Simulation summary

- C40 TaGe2: DFT (r2SCAN) formation energy -0.2 eV/atom
- Fe3GaSi2 [P6/mmm], (10-10) surface: DFT (r2SCAN) adsorption energy of H by r2SCAN -0.35 eV, adsorption energy of S by r2SCAN -1.65 eV, adsorption energy of H less that of S by r2SCAN 1.30 eV
- Mg7 Ni16 O32 Zn1 [I-42m]: r2SCAN+U largest atomic moment 0.98 μB, magnetisation 0.33 T, lead of parallel spins over the best other order 5 meV per magnetic atom
- Bi2 Cu1 K1 S4 [Cmc21]: r2SCAN+rVV10 formation energy -0.7 eV/atom
- B2 Ni5 [C2/c], (11-3) surface plane, spin-restricted: RPBE work function 4.8 eV
- Cd1 Cu2 S3 Sn1 Te1 [Cm]: DFT (r2SCAN) formation energy -0.4 eV/atom
- Sr(C3HO4N4)2·4H2O [C2/c]: r2SCAN+rVV10 magnetic moment 0.0 μB/atom
- orthorhombic perovskite SrZrO3 [Pnma]: the study of doping limits (r2SCAN, against HSE06's band edges) n-type doping limit below the conduction-band bottom -0.37 eV
- AgPSe [Pnma], (211) surface: DFT (r2SCAN) surface energy 0.3 J/m2
- Ga1 La1 Si1 [I41md]: r2SCAN+rVV10 magnetic moment 0.0 μB/atom
- Ag2CuGeSe4 [I-42m], (102) surface: r2SCAN+rVV10 work function 5.5 eV
- Ca1 Cl6 Cs4 [R-3c]: a search for hops corrected in HSE06 (with a learned potential, which alone relaxed some or all structures) migration barrier for Cl by vacancies along the easiest path, by HSE06 0.37 eV
- La1 Lu1 O3 [Pnma]: PBEsol ΔSCF, scaled to measurement energy of Ce³⁺'s lowest 4f-5d absorption 3.90 eV, energy of Ce³⁺'s 5d-4f emission 3.49 eV
- K4SrU3O12 [Im-3m], Sc on Sr's site: the study of a defect in HSE06 (with r2SCAN's lattice and size correction) defect's donor level by HSE06, below the conduction-band bottom 1.52 eV, defect's deepest level by HSE06, from the nearer band edge 1.52 eV
- ordered inverse spinel Zn2TiO4, Be(i) center: r2SCAN, against HSE06's band edges defect's deepest level, from the nearer band edge 0.76 eV
- B2 FeCo [Pm-3m]: DFT (r2SCAN) root-mean-square Fermi velocity 8.49 10⁵ m/s, plasma frequency along a 7.20 eV, plasma frequency along b 7.20 eV, plasma frequency along c 7.20 eV
- AgAl5O8 [F-43m], (311) surface: r2SCAN+rVV10 (remark: may be polar) surface energy 1.2 J/m2
- Co1 Ir2 Te6 [C2/m], (001) surface plane: DFT (r2SCAN) surface energy 0.5 J/m2
- B1 O6 V3 [Pnma]: r2SCAN+U volume 10 Å³/atom
- Ge1 Hf1 Mn1 [P-62m]: DFT (r2SCAN) magnetic moment 0.9 μB/atom
- Bi1 In4 Te3 [I4/mmm]: r2SCAN+rVV10 volume 30 Å³/atom
- Ce2 In1 O2 [I4/mmm], (103) surface plane: DFT (r2SCAN) surface energy 0.6 J/m2
- Ta5MnRu6 [Immm], (001) surface: DFT (r2SCAN) adsorption energy of whole H2O in r2SCAN -1.09 eV
- C3 Hf1 Ta2 [Immm], (010) surface plane: DFT (r2SCAN) work function 3.3 eV